| Compound | Space group | Functional | Calculated Eg [eV] | experiment |
|---|---|---|---|---|
| Ba₂ZrTiO₆ | P4/mmm, No. 123 | DFT (PBE) | 1.82 | Ba2ZrTiO6 (alloy, Pm-3m): band gap = 3.3 eV (diffuse reflectance) |